Simulation summary

| crystal | symmetry | system | theory | remark | result | experimental value |
|---|---|---|---|---|---|---|
| La2FeGaO6 | R-3 | constrained to the La2FeAlO6 lattice | DFT-PBE | - | magnetic moment 0.3 μB/atom | - |
| MoSSe | P-6m2 | - | HSE03 | - | theoretical band gap 0.9 eV | MoSSe (P3m1): band gap = 1.96 eV (film, 1 layer, 13 K, scanning tunnelling spectroscopy) |
| Nb2V2GeSi | P4mm | - | DFT-PBEsol | - | formation energy -0.6 eV/atom | - |
| rock-salt ZrN | Fm-3m | - | RPBE | without LO-TO splitting | highest zone-center phonon 464 cm-1 | - |
| SrSnO2 | P4mm | - | HSE06@PBE | - | theoretical band gap 1.6 eV | - |
| trirutile MgTa2O6 | - | - | DFT (LDA) | doubtful: it includes the strain energy of another functional's geometry | formation energy -3.3 eV/atom | - |
| Pb2TiHfO6 | Amm2 | - | MACE-MPA-0 (machine-learned potential) | without LO-TO splitting | highest zone-center phonon 761 cm-1 | - |
| hexagonal FeGe | - | ferromagnetic (0001) sheets with alternating magnetization | DFT-r2SCAN | - | density of states within about 0.4 eV of the Fermi level 0.545 states/eV per atom; largest spin moment on one atom 2.099 μB | FeGe (hexagonal, P6/mmm): ordered moment = 1.67 μB (for Fe, 4.2 K) |
| Mg2Cd2HgSe5 | P3m1 | - | r²SCAN+D3(BJ) | doubtful: it includes the strain energy of another functional's geometry | formation energy -0.9 eV/atom | - |
| Sc4InGaN6 | Pm | - | MACE-MPA-0 (machine-learned potential) | - | shear modulus (Hill average) 107.7 GPa; Young's modulus (Hill average) 270.5 GPa; Poisson's ratio (Hill average) 0.256; longitudinal speed of sound in a polycrystal 7.771 km/s; transverse speed of sound in a polycrystal 4.448 km/s; elastic Debye temperature 653.7 K | - |
| Ti4Si3Ge | P2/m | uniaxial strain ∥ [001]: +1.6% | DFT-PBE | - | density of states within about 0.2 eV of the Fermi level 0.525 states/eV per atom | - |
| Ca3SnBr8 | P3m1 | - | rev-vdW-DF2 | - | density 3.718 g/cm³; mean distance to the nearest neighbour 2.929 Å; lattice constant a 4.246 Å; lattice constant c 25.12 Å; mean distance from the Br site to its 3 nearest neighbours 2.929 Å | - |